- YPd2Sn (Fm-3m, #225), external pressure of 10 GPa: HSEsol (remark: without LO-TO splitting) top optical phonon 200 cm-1
- B1 strontium monoxide: HSE06+BSE refractive index at 589 nm with excitons 2.098; vs lab value: refractive index = 1.87 (at 589.3 nm, 293 K)
- TaCoGe (P4/nmm, #129), uniaxial strain ∥ [001]: -0.75%: r2SCAN lowest optical phonon at the zone centre (negative if imaginary) 92.76 cm⁻¹
- nickel phosphorus triselenide (C2/m, #12), +1.2% biaxial strain parallel to (001): r2SCAN+rVV10 (remark: not the ground state) lattice constant a 6.216 Å, lattice constant b 10.77 Å, lattice constant c 6.885 Å, density 4.934 g/cm³, mean distance to the nearest neighbour 2.280 Å, shortest distance from Se to its first shell of neighbours 2.216 Å; vs lab value: NiPSe3 (C2/m): a = 6.13, b = 10.617, c = 6.868 Å (295 K, powder X-ray diffraction, on the paper's own axes)
- CaAg3Si (I4mm): r2SCAN+SOC energy of formation -0.17 eV/atom
- RuIr (P3m1): PBEsol phonon-limited resistivity at 300 K 7.7 μΩ cm
- W2AlSi3 (P4mm, #99): HSE03 density of states within about 0.2 eV of the Fermi level 0.294 states/eV per atom
- CrAu3 (Pm-3m, #221): HSE06 (remark: doubtful: it includes the strain energy of another functional's geometry) energy of formation -0.12 eV/atom
- Ti3Mn (Immm): r2SCAN+rVV10 density of states within about 0.2 eV of the Fermi level 0.711 states/eV per atom, mean Fermi velocity 3.105 10⁵ m/s
- Ca2ScBiO6 (R-3, #148): MACE-MPA-0+D3(BJ) (machine-learned potential) lowest optical phonon at the zone centre (negative if imaginary) -32.59 cm⁻¹
- ReMn2Ga (Fm-3m, #225): OFR2 volume 12.1 Å³/atom
- BaCa2Br6 (P-31m, #162): PET-OMat-S (machine-learned potential) energy of formation -2.24 eV/atom
- Nb2CSi (Pmm2, #25), in the W2CSi lattice: WC theoretical band gap 0.00 eV
- CdZn4S2Se3 (R3m, #160): MACE-MPA-0+D3(BJ) (machine-learned potential) lowest optical phonon at the zone centre (negative if imaginary) 29.69 cm⁻¹
- Ba2ZnO3 (Immm, #71): SevenNet-0 (machine-learned potential) volume 17.7 Å³/atom; vs lab value: Ba2ZnO3 (C2/c): volume = 17.36 Å³/atom (diffraction)
- BeMg3Te2S2 (Cm, #8): WC (remark: doubtful: it includes the strain energy of another functional's geometry) energy of formation -0.93 eV/atom
- SrLaPdIn (F-43m): PET-MAD-S 1.6 (machine-learned potential) lowest optical phonon at the zone centre (negative if imaginary) 16.94 cm⁻¹
- thortveitite-type indium pyrosilicate, uniaxial strain ∥ [010]: -2.4%: PBEsol static permittivity 9.5
- MgScInZn (Pmmm, #47): r2SCAN density 5.187 g/cm³, mean distance to the nearest neighbour 2.993 Å, lattice constant a 4.003 Å, lattice constant b 4.451 Å, lattice constant c 4.482 Å, mean distance from the Zn site to its 12 nearest neighbours 3.052 Å
- ZrSnSSe3 (Cm, #8): r2SCAN+D3(BJ) energy of formation -1.08 eV/atom
- ordered W2Si0.25Ge0.75 (P422, #89): AM05 density of states within about 0.4 eV of the Fermi level 0.642 states/eV per atom
- Cd3Zn2Se3Te2 (Cm, #8): LDA (remark: doubtful: the gap is so narrow that the bands may be inverted) mean electron mass 0.04 m_e
- WAg5 (R32, #155): SOGGA (remark: without LO-TO splitting) top optical phonon 190 cm-1
- Ba2SrIn2As3P (Cm, #8): HSE06 theoretical band gap 0.77 eV